We ran r2SCAN on MgCd2ZnTe4 (space group R3m) (-2.25% biaxial strain in the (0001) plane) and found that its hole effective mass (harmonic mean over directions) is 0.341 m₀, its total energy per atom referenced to zero strain is 8.475 meV per atom and its average in-plane stress (tensile positive) is -1.780 GPa. We ran DD-r2SCANH on CsB3S5 (space group P1) (+3% uniaxial strain along [100]) and found that its theoretical minimum vertical band gap is 4.607 eV. We ran LDA on Ir8Ni (space group I4/mmm) (+1.5% uniaxial strain along [100]) and found that its near-Fermi-level density of states (DOS, window half-width ≈ 0.2 eV) is 1.103 states/eV per atom. When Zr4O2SbS (space group P-6m2) is calculated with r2SCAN, the volume is 16.2 Å^3/atom. We ran PBEsol on VFe2Pt2 (space group C2/m) (+1% uniaxial strain along [010]) (remark: doubtful) and found that its volume is 13.2 Å^3/atom. We ran PBEsol on ordered CrBr3.5Cl0.5 (space group Cm) (on the lattice of Mo2Br7Cl) and found that its maximum atom-resolved spin moment is 3.084 Bohr magnetons. We ran rev-vdW-DF2 on Ti4WMn5 (space group P4/mmm) and found that its net magnetization is 0.00 μB/atom. When BN (space group Fmm2) (+1.5% shear strain between [100] and [010]) is calculated with TASK, the theoretical bandgap is 4.91 eV. As measured, unstrained BN (hexagonal, P63/mmc) has a band gap of 6.4 eV (approximate). When SrCaNb2O6 (space group P4/mmm) is calculated with LDA, the near-Fermi-level density of states (DOS, window half-width ≈ 0.2 eV) is 0.247 states/eV per atom. We ran rVV10 on MnPt5Zn4 (space group P4/mmm) and found that its volume is 15.0 Å^3/atom. When Au6In2Ag (space group C2/m) is calculated with PET-MAD-S 1.6 (machine-learned potential), the volume is 18.8 Å^3/atom. We ran MS2 on InSb4Te7 (space group P-3m1) (remark: doubtful: it includes the strain energy of another functional's geometry) and found that its E_f is -0.13 eV atom⁻¹. When Fe6InGe (space group P4/mmm) is calculated with HSE06 (remark: doubtful: it relaxed to a cell whose proportions differ from the given one's by over 8%), the E_f is -0.01 eV atom⁻¹. We ran SCAN+rVV10 on WIr2 (space group C2/m) (on the lattice of WCo2) and found that its near-Fermi-level density of states (DOS, window half-width ≈ 0.2 eV) is 0.565 states/eV per atom. When AgCu (space group R-3m) (+1.5% uniaxial strain along [0001]) is calculated with MEAM (force field), the total energy per atom referenced to zero strain is 1.457 meV per atom and the applied uniaxial stress (σ > 0 for tension) is 2.129 GPa. We ran HSE06 on YBiCu2Te4 (space group P2/m) and found that its theoretical minimum vertical band gap is 1.831 eV and its median of the optical transition energies is 3.643 eV. We ran r2SCAN+D3(BJ) on Hf3Br2Cl4 (space group P3m1) and found that its hole effective mass (harmonic mean over directions) is 0.568 m₀. When C7H8N4S (space group P21) (at 2 GPa) is calculated with DD-RSH-CAM, the theoretical bandgap is 4.63 eV. When Ga3Al2P4As (space group R3m) is calculated with optPBE-vdW, the hole effective mass (harmonic mean over directions) is 0.226 m₀. When BaAl2ZrO6 (space group P21/c) is calculated with r2SCAN, the me* is 0.96 m₀. When NiAgCu6 (space group Pmm2) (+1% biaxial strain in the (010) plane) is calculated with PBEsol+DMFT, the theoretical bandgap is 0.00 eV. We ran r2SCAN+D3(BJ) on C6H11F6N2P (space group P21/c) (remark: doubtful) and found that its hole effective mass (harmonic mean over directions) is 7.100 m₀. We ran r2SCAN+D3(BJ) on 2H beta-GaSe and found that its volume is 24.5 Å^3/atom. In the lab, it shows a volume of 24.24 Å³/atom (diffraction). We ran vdW-DF on Y4Ir3Au (space group P4/mmm) (at 3 GPa) (remark: doubtful) and found that its near-Fermi-level density of states (DOS, window half-width ≈ 0.2 eV) is 0.441 states/eV per atom.